Computed values

We ran GGA-PBE on ScLuTa2O8 (P2) and found that its volume is 12 Å³ per atom.
When rock-salt zirconium(III) nitride (+1.2% biaxial strain in the (001) plane) is calculated with GGA-PBEsol, the volume is 12 Å³ per atom. As measured, unstrained ZrN (Fm-3m) has a volume of 11.99 Å³/atom (diffraction).